First-principles data

CaLuPd$_6$Ge (P2$_1$/m) by GGA-PBEsol -> computed VBM–CBM gap 0.00 eV
beta-MgAgSb by r²SCAN+rVV10 -> K$_0$ 64 GPa
Y$_2$Cr$_3$O$_{12}$ (R3) by r²SCAN+U -> E$_{form}$ -2.33 eV/atom
Ce$_2$LuIr$_3$Sb$_3$ (I$\bar{4}$m2) by GGA-PBE -> cell volume per atom 24.0 Å³ per atom
TbRhBi (P6$_3$mc) by r²SCAN, Reuss's bound at 300 K -> r2SCAN Reuss-averaged bulk modulus at 300 K 85.2 GPa
Fe$_2$O$_3$ (Cmc2$_1$) by PBE+U -> ρ$_{calc}$ 3.22 g cm⁻³ [measured: Fe2O3 (hematite, R-3c): density 5.1 g/cm³ (natural mineral)]
CdZnTe$_2$ (P$\bar{4}$m2) by AFQMC on the volume (against r²SCAN) -> relative change in cell volume on going from DFT to auxiliary-field QMC -1.8 %
CsAlO$_2$ (Fd$\bar{3}$m) by HSE -> cell volume per atom 16.8 Å³ per atom [measured: volume 16.60 Å³/atom (diffraction)]
FeCrF$_6$ (R$\bar{3}$) by GGA-PBE -> ρ$_{calc}$ 3.52 g cm⁻³, atomization energy per atom 4.43 eV/atom
Cr$_2$RuP (I$\bar{4}$2m) by GGA-PBE -> cell volume per atom 12.2 Å³ per atom
Rb$_2$PtH$_6$ (Fm$\bar{3}$m) by r²SCAN+rVV10 -> computed VBM–CBM gap 4.27 eV
SnS (Immm) by GGA-PBE -> computed VBM–CBM gap 0.00 eV [measured: SnS (α, herzenbergite): band gap 1.1 eV (bulk)]
RbAgAl$_2$S$_4$ (I$\bar{4}$) by HSE -> computed min. direct gap 3.27 eV
KCu2I3 (Cmcm) by r²SCAN+rVV10 -> net spin moment 0.00 μ_B/atom
Sr$_3$CdTa$_8$O$_{24}$ (Pm) by HSE -> computed VBM–CBM gap 4.87 eV
Rb(HF)F·H$_2$O (Cc) by r²SCAN+rVV10 -> ρ$_{calc}$ 2.93 g cm⁻³, atomization energy per atom 3.62 eV/atom